With DFT (r2SCAN), we obtain for Mn₃SiC [R3̄m] a maximum local magnetic moment of 2.78 Bohr magnetons, a saturation magnetisation μ_0M_s of 0.00 T, a magnitude of the spin polarization at the Fermi level of 0.00 % and a FM stabilisation energy against the most favourable competing order of -117 meV per magnetic atom.
Calculations on ScFeGe2 [Pbam] with DFT (r2SCAN) yield a maximum local magnetic moment of 2.39 Bohr magnetons, a saturation magnetisation μ_0M_s of 0.00 T, a magnitude of the spin polarization at the Fermi level of 0.00 % and a FM stabilisation energy against the most favourable competing order of -33 meV per magnetic atom.
Calculations on MnTiO3 [Pnma] with r2SCAN+U yield a maximum local magnetic moment of 4.18 Bohr magnetons, a saturation magnetisation μ_0M_s of 0.00 T and a FM stabilisation energy against the most favourable competing order of -19 meV per magnetic atom. Experiment gives MnTiO3 (R-3) an ordered moment of 4.529 μB (for Mn, 5 K, neutron powder diffraction).
With DFT (r2SCAN), we obtain for AgLi₃F₆ [R3] (remark: the magnetic order is undecided) a maximum local magnetic moment of 0.96 Bohr magnetons, a saturation magnetisation μ_0M_s of 0.22 T and a FM stabilisation energy against the most favourable competing order of 0.0 meV per magnetic atom.
With DFT (r2SCAN), we obtain for Ba2BiIrO6 [R-3] a maximum local magnetic moment of 0.85 Bohr magnetons, a saturation magnetisation μ_0M_s of 0.00 T and a FM stabilisation energy against the most favourable competing order of -3 meV per magnetic atom.
With DFT (r2SCAN), we obtain for Ni₇Mg₂ [C2/m] a maximum local magnetic moment of 0.53 Bohr magnetons, a saturation magnetisation μ_0M_s of 0.34 T, a magnitude of the spin polarization at the Fermi level of 56 % and a FM stabilisation energy against the most favourable competing order of 16 meV per magnetic atom.
Calculations on Gd₂SrO₄ [Pnma] with DFT (r2SCAN) yield a maximum local magnetic moment of 6.85 Bohr magnetons, a saturation magnetisation μ_0M_s of 0.00 T and a FM stabilisation energy against the most favourable competing order of -4 meV per magnetic atom. When it is measured, the ordered moment is 6.8 μB (for Gd, 1.6 K, powder neutron diffraction).
With DFT (r2SCAN), we obtain for FeMnP₂ [P2₁/m] a maximum local magnetic moment of 2.16 Bohr magnetons, a saturation magnetisation μ_0M_s of 0.00 T, a magnitude of the spin polarization at the Fermi level of 0.00 % and a FM stabilisation energy against the most favourable competing order of -75 meV per magnetic atom.